Simulation summary

| Crystal | Symmetry | System | Method | Remark | Result | lab value |
|---|---|---|---|---|---|---|
| Li2BaTa2O7 (lithium barium tantalum oxide) | I4/mmm, No. 139 | uniaxial [110] strain of -0.75% | PBEsol | doubtful | hole mass (harmonic mean over directions) 1.394 m_e | - |
| ordered TlGeBr1.5I1.5 | Cm, No. 8 | - | PBE+D3(BJ) | - | calculated band gap 0.60 eV | - |
| ordered Mg0.5Zn0.5GeO3 | R3, No. 146 | - | rigid-ion Morse (force field) | - | lowest optical phonon at the zone centre (negative if imaginary) 169.0 cm⁻¹ | - |
| ordered Zr0.5Ti0.5N | R-3m, No. 166 | uniaxial [11-20] strain of -1.2% | PET-OMAD-S (machine-learned potential) | - | volume 10.5 Å³ per atom | - |
| Sc2RuFeO6 (scandium ruthenium iron oxide) | R3, No. 146 | - | HSE06 | doubtful | largest spin moment on one atom 4.146 μB | - |
| ordered Rb0.6Na0.4Br | I4/mmm, No. 139 | keeping the K3Na2Br5 lattice | PBE | without LO-TO splitting | top optical phonon 162 cm⁻¹ | - |
| ordered Cd0.25Zn0.75O | Amm2, No. 38 | (001) in-plane biaxial strain of +1.5% | SevenNet-l3i5+D3(BJ) (machine-learned potential) | - | energy relative to the unstrained cell 1.171 meV/atom; mean in-plane stress, positive in tension 0.930 GPa | - |
| ordered In0.75Ga0.25Se | P3m1, No. 156 | sheared by +5.4% between the [1-100] and [0001] axes | MACE-MPA-0+D3(BJ) (machine-learned potential) | - | energy relative to the unstrained cell 2.332 meV/atom; shear stress 0.442 GPa | - |
| MgCd2Te3 | P3m1 | - | PET-OMat-S (machine-learned potential) | without LO-TO splitting | top optical phonon 249 cm⁻¹ | - |
| KBiTe2 (potassium bismuth telluride) | R-3m, No. 166 | - | SevenNet-0 (machine-learned potential) | - | elastic constant C44 12.83 GPa; Poisson's ratio (Hill average) 0.304; longitudinal speed of sound in a polycrystal 2.671 km/s; transverse speed of sound in a polycrystal 1.416 km/s; elastic Debye temperature 140.1 K | - |
| TaWMo2P4 (tantalum tungsten molybdenum phosphide) | Amm2, No. 38 | (001) in-plane biaxial strain of +2% | r2SCAN | - | lattice constant a 3.318 Å; lattice constant b 6.566 Å; lattice constant c 11.12 Å; density 9.331 g/cm³; mean distance to the nearest neighbour 2.482 Å; shortest distance from P to its first shell of neighbours 2.468 Å | - |
| Bi2FeAlO6 (bismuth iron aluminum oxide) | R3, No. 146 | (0001) in-plane biaxial strain of +1% | PBEsol0 | not the ground state | calculated band gap 3.88 eV | - |
| HfWO5 (hafnium tungsten oxide) | Amm2, No. 38 | keeping the TiWO5 lattice | PBEsol | - | density of states within about 0.2 eV of the Fermi level 0.083 states/eV per atom | - |
| V3Co3B (vanadium cobalt boride) | Fd-3m, No. 227 | - | PBE | - | volume 11.3 Å³ per atom | - |
| Bi2Te2Se | - | 2D form, biaxial in-plane strain ε = +1.6% | PBEsol | - | mean distance to the nearest neighbour 3.051 Å; height between the outermost atoms 7.081 Å; shortest distance from Se to its first shell of neighbours 3.085 Å; longest distance from Se to its first shell of neighbours 3.085 Å | - |
| Hf3Zr4N7 | Immm | - | vdW-DF2 | - | calculated band gap 0.00 eV | - |
| PbCuOF | P4/nmm, No. 129 | - | PBE | - | energy of formation -1.03 eV per atom | - |
| MoRu2Al intermetallic | Fm-3m, No. 225 | - | SevenNet-l3i5 (machine-learned potential) | - | lowest optical phonon at the zone centre (negative if imaginary) 111.3 cm⁻¹ | - |
| rutile TiO2 | - | - | PET-MAD-S 1.6 (machine-learned potential) | - | bulk modulus 217 GPa | bulk modulus 210 GPa (rutile) |
| GdNi3Si2 (gadolinium nickel silicide) | Imma, No. 74 | - | PBE+U | - | energy of formation -0.68 eV per atom | - |
| tetragonal K2SnCl6 | P4/mnc | - | r2SCAN | - | volume 27.9 Å³ per atom | volume 27.61 Å³/atom (diffraction) |
| MgGeO3 | R-3 | on the lattice of MgSnO3 | PBE | - | calculated band gap 2.14 eV | unstrained MgGeO3 (Pbca): optical gap 5.68 eV (polycrystal, 295 K, diffuse reflectance) |
| LaRhSi3 (lanthanum rhodium silicide) | I4mm, No. 107 | - | PBE | - | energy of formation -0.84 eV per atom | - |
| TiCoGe (titanium cobalt germanide) | P-62m, No. 189 | (0001) in-plane biaxial strain of +0.8% | PBEsol | - | net moment 0.09 μB per atom | - |
| W3GeO8 | Pmmm, No. 47 | keeping the Sn3GeO8 lattice | r2SCAN | - | mean distance to the nearest neighbour 1.965 Å; mean distance from the W site to its 6 nearest neighbours 2.036 Å | - |
| ordered Ga0.5Al0.5N | P3m1, No. 156 | (0001) in-plane biaxial strain of -2% | HSE06@PBE | - | calculated smallest direct gap 4.325 eV | - |
| Ti2NbN3 | Pmmm | - | r2SCAN | - | longest distance from N to its first shell of neighbours 2.177 Å | - |
| β-Si3N4 | - | uniaxial [0001] strain of +2% | PET-OMat-S (machine-learned potential) | - | energy relative to the unstrained cell 5.992 meV/atom; uniaxial stress, positive in tension 8.905 GPa | - |
| PdPtSTe | Pmm2, No. 25 | - | PBEsol | - | volume 22.1 Å³ per atom | - |
| PbB2SnO6 | R-3, No. 148 | - | MACE-MPA-0 (machine-learned potential) | - | lowest optical phonon at the zone centre (negative if imaginary) 78.56 cm⁻¹ | - |
| ordered HfS1.4Se0.6 | P3m1, No. 156 | - | optB88-vdW | doubtful: the gap is so narrow that the bands may be inverted | hole mass (harmonic mean over directions) 0.261 m_e | - |
| fluorite-type NiSi2 | - | (110) in-plane biaxial strain of -2.4% | PBE | - | calculated band gap 0.00 eV | - |